At the GGA-PBEsol level, hexagonal ZnS ([11-20] axis strained uniaxially by -3%) shows a lowest ω_opt(Γ) (< 0 if imaginary) of 69.77 cm-1 and a mean clamped-ion dielectric constant of 6.013. Measurements on unstrained ZnS (zincblende, F-43m) find an electronic permittivity of 5.15. According to GGA-PBE, TiSi (space group Cmmm) has a lowest ω_opt(Γ) (< 0 if imaginary) of 135.3 cm-1. According to AM05, In2GaAlSb4 (space group P-42m) has a lowest ω_opt(Γ) (< 0 if imaginary) of 41.71 cm-1. At the SevenNet-l3i5 (machine-learned potential) level, Sr2ScTaO6 (space group Amm2) shows a lowest ω_opt(Γ) (< 0 if imaginary) of 55.66 cm-1. At the GGA-PBE level, cubic PbZrO3 (space group Pm-3m) shows a lowest ω_opt(Γ) (< 0 if imaginary) of -124.2 cm-1, a mean clamped-ion dielectric constant of 6.791, an orientationally averaged refractive index in the long-wavelength limit of 2.606 and a double refraction (ne − no) of 0.000. In experiments on PbZrO3 (Pbam), the electronic permittivity is 4.8 and the refractive index is 2.2 (at 589 nm, greatest principal value). According to GGA-PBEsol, SnSiO4 (space group Cmmm) (+0.75% biaxial strain parallel to (010)) has a lowest ω_opt(Γ) (< 0 if imaginary) of 147.8 cm-1 and a mean clamped-ion dielectric constant of 4.145. According to PBE+D3(BJ), Mo2Se3Te (space group P3m1) (biaxially strained by -3% in the (0001) plane, cell otherwise fixed) has a lowest ω_opt(Γ) (< 0 if imaginary) of 35.15 cm-1. According to GGA-PBEsol, BaCdOS (space group Cmcm) (at the lattice parameters of BaZnOS) has a lowest ω_opt(Γ) (< 0 if imaginary) of -76.63 cm-1, a mean clamped-ion dielectric constant of 5.905 and an orientationally averaged refractive index in the long-wavelength limit of 2.430. According to SevenNet-l3i5 (machine-learned potential), HfGeO4 (space group P-4m2) has a lowest ω_opt(Γ) (< 0 if imaginary) of -79.69 cm-1. According to SevenNet-l3i5 (machine-learned potential), InGaSb2 (space group P3m1) has a lowest ω_opt(Γ) (< 0 if imaginary) of 35.51 cm-1. According to GGA-PBE, Mg2PCl (space group R3m) (+2.4% biaxial strain parallel to (0001)) has a lowest ω_opt(Γ) (< 0 if imaginary) of 74.49 cm-1. At the SevenNet-l3i5 (machine-learned potential) level, In2AsSb (space group P3m1) (+2% biaxial strain parallel to (0001)) shows a lowest ω_opt(Γ) (< 0 if imaginary) of 40.27 cm-1. At the GFN1-xTB (tight binding) level, Cu2ClI (space group P3m1) shows a lowest ω_opt(Γ) (< 0 if imaginary) of 45.89 cm-1. At the GGA-PBEsol level, Mg2GaVP4 (space group I-4) (+1% biaxial strain parallel to (100)) shows a lowest ω_opt(Γ) (< 0 if imaginary) of 78.68 cm-1. According to PET-OMat-S (machine-learned potential), MnFe2NiB2 (space group Fmm2) has a lowest ω_opt(Γ) (< 0 if imaginary) of 90.05 cm-1. According to DFT-LDA, Sc2Ge2Te5 (space group P-3m1) has a lowest ω_opt(Γ) (< 0 if imaginary) of 38.67 cm-1. According to r2SCAN meta-GGA, Hf3ZrO8 (space group Cmmm) has a lowest ω_opt(Γ) (< 0 if imaginary) of -229.8 cm-1. At the GGA-PBE level, CsTi2P2 (space group I4/mmm) shows a lowest ω_opt(Γ) (< 0 if imaginary) of 46.79 cm-1. According to optB88-vdW, CuAu-ordered CuInSe2 ([001] axis strained uniaxially by +2%) has a lowest ω_opt(Γ) (< 0 if imaginary) of 47.39 cm-1. According to WC, a sheet of In2SeS has a lowest ω_opt(Γ) (< 0 if imaginary) of 69.93 cm-1. According to GGA-PBEsol, rutile GeO2 (space group P42/mnm) (P = 3 GPa) has a lowest ω_opt(Γ) (< 0 if imaginary) of 146.1 cm-1, a mean clamped-ion dielectric constant of 4.343 and an orientationally averaged refractive index in the long-wavelength limit of 2.084. Experimentally, GeO2 (P42/mnm) at ambient pressure has an electronic permittivity of 4.1 (in the basal plane). Experimentally, GeO2 (crystalline, 6-coordinated Ge, P42/mnm) at ambient pressure has a refractive index of 2.016 (at 589 nm, mean over crystal directions if anisotropic). At the MACE-MPA-0 (machine-learned potential) level, MgCdZn2O4 (space group Pm) shows a lowest ω_opt(Γ) (< 0 if imaginary) of 66.24 cm-1. At the SevenNet-l3i5 (machine-learned potential) level, hexagonal close-packed Os (+1% biaxial strain parallel to (11-20)) shows a lowest ω_opt(Γ) (< 0 if imaginary) of 112.5 cm-1. According to GFN1-xTB (tight binding), a freestanding sheet of WS2 (uniaxial Δa/a0 = +0.5%, with a the shortest lattice vector) has a lowest ω_opt(Γ) (< 0 if imaginary) of 306.9 cm-1. According to GGA-PBE, LiRuN (space group P63mc) has a lowest ω_opt(Γ) (< 0 if imaginary) of 50.43 cm-1. According to PET-MAD-S 1.6 (machine-learned potential), ScHgGe (space group F-43m) has a lowest ω_opt(Γ) (< 0 if imaginary) of 137.9 cm-1. According to PET-OMAD-S (machine-learned potential), Nb2TiRe (space group P2/m) has a lowest ω_opt(Γ) (< 0 if imaginary) of 142.1 cm-1. According to GGA-PBEsol, a freestanding sheet of AsSbSe3 has a lowest ω_opt(Γ) (< 0 if imaginary) of 56.84 cm-1. At the PET-MAD-S 1.6 (machine-learned potential) level, ZrSi3C4 (space group P3m1) shows a lowest ω_opt(Γ) (< 0 if imaginary) of -36.05 cm-1. At the GFN1-xTB (tight binding) level, SnGe3 (space group P-3m1) (+1.6% biaxial strain parallel to (0001)) shows a lowest ω_opt(Γ) (< 0 if imaginary) of 31.15 cm-1. At the GGA-PBEsol level, In5AlP4As2 (space group Cm) (at the lattice parameters of Ga5AlP4As2) shows a lowest ω_opt(Γ) (< 0 if imaginary) of 12.96 cm-1, a mean clamped-ion dielectric constant of 11.02 and an orientationally averaged refractive index in the long-wavelength limit of 3.319. According to GGA-PBEsol, Al3As2Sb (space group P3m1) has a lowest ω_opt(Γ) (< 0 if imaginary) of 50.69 cm-1.